Simulation summary

1. half-Heusler CuMgSb, Zn_Cu defect, 1 in 8: DFT (PBEsol) average DOS within approximately ±0.4 eV of the Fermi level 0.167 states/eV per atom
2. alpha-W: DFT (PBEsol) average volume per atom 15.7 Å³ per atom [measured: volume = 15.85 Å³/atom (298 K, diffraction)]
3. B2CSe (R3m), P substituting for Se, 1 in 7: DFT (PBE) (remark: doubtful) c 19.78 angstrom
4. IrO2 (P42/mnm): DFT (PBE) lattice parameter along the a axis 4.540 angstrom, c 3.189 angstrom [measured: a = 4.498, c = 3.154 Å (tetragonal)]
5. (110) SnHfS4 surface (Imma), 7.7 Å film: DFT (PBEsol) γ_surf 0.45 J m-2
6. (010) TaTiSi2 surface (P-6m2), 8.7 Å film: DFT (r2SCAN) computed VBM–CBM gap 0.00 eV
7. WC-type TaC: revPBE average DOS within approximately ±0.4 eV of the Fermi level 0.735 states/eV per atom
8. 1T-Nb2CS2 (P-3m1), two-dimensional (2D) nanosheet, 3 layers: PBE+D3(BJ) cleavage energy Ecl 0.57 J m-2